With PET-OMat-S (machine-learned potential), we obtain for monoclinic Ni₃Sn₃Sb in Cm, monoclinic (+0.5% (100) biaxial strain) a volume of 18 Å³/atom.
With r2SCAN, we obtain for double perovskite Cs₂AgInF₆ (uniaxial strain ∥ [001]: -3%) a volume of 18 Å³/atom.
Calculations on cubic SrF₂ (-2% (110) biaxial strain) with PBEsol yield a volume of 16 Å³/atom. In experiments on unstrained SrF2 (Fm-3m), the volume is 15.54 Å³/atom (diffraction).
With PBEsol, we obtain for tetragonal Fe₂CoPd in P4/mmm, tetragonal a volume of 12 Å³/atom.
Calculations on B2 CoAl in Pm-3m with PBE yield a volume of 12 Å³/atom.
With PBEsol, we obtain for tetragonal Sr₂ZrSnO₆ in I4/m, tetragonal (at 2.5 GPa) a volume of 13 Å³/atom.
Calculations on Au3Ag3Sn2 in Pmm2 (at 2.5 GPa) with SevenNet-0 (machine-learned potential) yield a volume of 20 Å³/atom.
Calculations on W4N3 in I4/mmm with PBEsol yield a volume of 11 Å³/atom.
Calculations on trigonal Al₂NP in P3m1, trigonal with PBEsol yield a volume of 15 Å³/atom.
Calculations on Ge7SiC8 in P3m1 with rev-vdW-DF2 yield a volume of 13 Å³/atom.
Calculations on monoclinic In₄Ga₃As₃Sb₄ in Cm, monoclinic (at 1.5 GPa) with PBEsol yield a volume of 28 Å³/atom.
With revTPSS, we obtain for ZrBeSi in P63/mmc (-0.75% biaxial strain in the (10-10) plane) a volume of 14 Å³/atom.
Calculations on CoPdNi in P3m1 (+1.5% biaxial strain in the (11-20) plane) with EAM (force field) yield a volume of 13 Å³/atom.
Calculations on orthorhombic ordered Sr₀.₅Ca₀.₅HfO₃ in Amm2, orthorhombic with PBEsol yield a volume of 13 Å³/atom.
With LDA, we obtain for hexagonal GaN in P6₃/mmc, hexagonal a volume of 10 Å³/atom. Experimentally, GaN (P63mc) has a volume of 11.52 Å³/atom (diffraction).
Calculations on cubic MnFeCr₄S₈ in F4̄3m, cubic with PBE (remark: not the ground state) yield a volume of 18 Å³/atom.
With PBE, we obtain for Nb2AsP in Pc a volume of 17 Å³/atom.
With PBE, we obtain for rhombohedral TiTa₃NbC₅ in R3m, rhombohedral a volume of 11 Å³/atom.
With PBEsol, we obtain for tetragonal RuCoNiSi₆ in I4mm, tetragonal a volume of 13 Å³/atom.
With LDA, we obtain for 3R-MoSe₂ (+2% (0001) biaxial strain) a volume of 20 Å³/atom.
Calculations on 33R-SiC (uniaxial strain ∥ [0001]: -1.6%) with Tersoff (force field) yield a volume of 10 Å³/atom. When unstrained SiC (P3m1) is measured, the volume is 10.33 Å³/atom (diffraction).
With r²SCAN+rVV10, we obtain for trigonal SnPBr in P3m1, trigonal a volume of 27 Å³/atom.
With MACE-MPA-0 (machine-learned potential), we obtain for trigonal YScAlN₃ in P3m1, trigonal a volume of 11 Å³/atom.
Calculations on rhombohedral SnSeTe in R3m, rhombohedral with r²SCAN+rVV10 yield a volume of 28 Å³/atom.